Q: What does r²SCAN give for zircon-type HfSiO4 (uniaxial [001] strain of +1.5%, laterally clamped) (remark: without LO-TO splitting)?
A: The top optical phonon is 1000 cm⁻¹.
Experiment gives unstrained HfSiO4 (I41/amd) a highest zone-centre phonon of 1018 cm⁻¹ (Raman spectroscopy).

Q: What does GGA-PBEsol give for Ca2Na2SeTeF2 in P4mm (remark: without LO-TO splitting)?
A: The top optical phonon is 317 cm⁻¹.

Task: estimate the PET-OMat-S (machine-learned potential) result for orthorhombic Pd4Ga in #65 (using the Pd4Si cell parameters) (remark: without LO-TO splitting).
Answer: top optical phonon 255 cm⁻¹

Q: What does GGA-PBEsol give for 2H-Si (ε_biax = +1.5% in the (0001) plane) (remark: without LO-TO splitting)?
A: The top optical phonon is 495 cm⁻¹.
When unstrained Si (4-layer polytype, P63/mmc) is measured, the highest zone-centre phonon is 516 cm⁻¹ (powder, Raman at room temperature).

Q: What does HSE give for trigonal Sr3Ag2Mg2P4 in #164 (remark: without LO-TO splitting)?
A: The top optical phonon is 345 cm⁻¹.

Q: What does GGA-PBEsol give for monoclinic ordered Mg0.25Zn0.75S0.5Se0.5 in #6 (remark: without LO-TO splitting)?
A: The top optical phonon is 348 cm⁻¹.

Task: estimate the HSE06+D3(BJ) result for triclinic PCl3 in #2 (remark: without LO-TO splitting).
Answer: top optical phonon 519 cm⁻¹

Task: estimate the GGA-PBEsol result for rhombohedral Mg4SnSe2Te3 in #160 (ε_biax = +1% in the (0001) plane) (remark: without LO-TO splitting).
Answer: top optical phonon 281 cm⁻¹

Task: estimate the GGA-PBEsol result for trigonal Cu2ZrP2 in #164 (remark: without LO-TO splitting).
Answer: top optical phonon 351 cm⁻¹

Task: estimate the PET-OMAD-S (machine-learned potential) result for Li4CaN2 in I41/amd (remark: without LO-TO splitting).
Answer: top optical phonon 788 cm⁻¹

Task: estimate the GGA-PBEsol result for trigonal ordered Mg0.25Zn0.75Se0.5Te0.5 in #156 (ε_biax = -1.2% in the (0001) plane) (remark: without LO-TO splitting).
Answer: top optical phonon 309 cm⁻¹

Q: What does r²SCAN give for CrB-type ZrSi (remark: without LO-TO splitting)?
A: The top optical phonon is 399 cm⁻¹.

Task: estimate the GGA-PBEsol result for rhombohedral CaZnSe2 in #166 (remark: without LO-TO splitting).
Answer: top optical phonon 219 cm⁻¹

Task: estimate the GGA-PBEsol result for trigonal Cd4HgZnTe6 in #156 (remark: without LO-TO splitting).
Answer: top optical phonon 181 cm⁻¹

Task: estimate the PET-OMat-S (machine-learned potential) result for CaNiAuSi2 in I-4m2 (remark: without LO-TO splitting).
Answer: top optical phonon 403 cm⁻¹

Q: What does GGA-PBEsol give for tetragonal CuGaSnTe4 in #82 (using the CuAlSnTe4 cell parameters) (remark: without LO-TO splitting)?
A: The top optical phonon is 199 cm⁻¹.

Q: What does HSE give for monoclinic AuMnO2 in #12 (remark: not the ground state; without LO-TO splitting)?
A: The top optical phonon is 678 cm⁻¹.

Q: What does HSE give for hexagonal Cr2CSn in #194 (remark: doubtful; without LO-TO splitting)?
A: The top optical phonon is 440 cm⁻¹.

Q: What does GGA-PBEsol give for monoclinic Rb2ZrCl2I4 in #12 (ε_biax = +1% in the (001) plane) (remark: without LO-TO splitting)?
A: The top optical phonon is 309 cm⁻¹.

Task: estimate the PET-MAD-S 1.6+D3(BJ) (machine-learned potential) result for AcGaF6 in R-3m (at 16 GPa) (remark: without LO-TO splitting).
Answer: top optical phonon 690 cm⁻¹

Task: estimate the r²SCAN result for FeRh3Al2 in P4/mmm (+3% uniaxial strain along [100], other dimensions held) (remark: without LO-TO splitting).
Answer: top optical phonon 357 cm⁻¹

Q: What does r²SCAN give for orthorhombic ordered CsAuSe0.5Te0.25S0.25 in #44 (remark: without LO-TO splitting)?
A: The top optical phonon is 318 cm⁻¹.

Task: estimate the PBE0 result for delafossite CuInO2 (remark: without LO-TO splitting).
Answer: top optical phonon 678 cm⁻¹
When it is measured, the highest zone-centre phonon is 678 cm⁻¹ (3-layer polytype, powder, Raman).

Task: estimate the GGA-PBEsol result for Pb2Zn2Se3Te in Pm (remark: without LO-TO splitting).
Answer: top optical phonon 211 cm⁻¹

Q: What does PET-OMAD-S (machine-learned potential) give for orthorhombic CaIrPd in #74 (remark: without LO-TO splitting)?
A: The top optical phonon is 252 cm⁻¹.

Task: estimate the r2SCAN+D3(BJ)-ATM result for rhombohedral ordered Ba0.5Sr0.5Te in #166 (remark: without LO-TO splitting).
Answer: top optical phonon 136 cm⁻¹

Q: What does PET-MAD-S 1.6+D3(BJ) (machine-learned potential) give for orthorhombic Y4Se3SCl4 in #42 (remark: without LO-TO splitting)?
A: The top optical phonon is 276 cm⁻¹.

Q: What does r²SCAN give for HfPbO4 in P-421m (remark: without LO-TO splitting)?
A: The top optical phonon is 748 cm⁻¹.

Task: estimate the GGA-PBEsol result for GeSi3 in I-42d (+3% uniaxial strain along [100]) (remark: without LO-TO splitting).
Answer: top optical phonon 483 cm⁻¹
In experiments on Si0.75Ge0.25 (diamond-type random alloy, Fd-3m), the highest zone-centre phonon is 502 cm⁻¹ (film, 300 K, Raman scattering).

Q: What does HSE give for purple plague (AuAl2) in Fm-3m (-1% biaxial strain in the (111) plane) (remark: without LO-TO splitting)?
A: The top optical phonon is 264 cm⁻¹.

Task: estimate the MACE-MPA-0 (machine-learned potential) result for orthorhombic Ru5Pt3 in #38 (remark: without LO-TO splitting).
Answer: top optical phonon 221 cm⁻¹

Q: What does HSE give for L12 Ag3In (applied [110]–[001] shear of +1.8%) (remark: without LO-TO splitting)?
A: The top optical phonon is 146 cm⁻¹.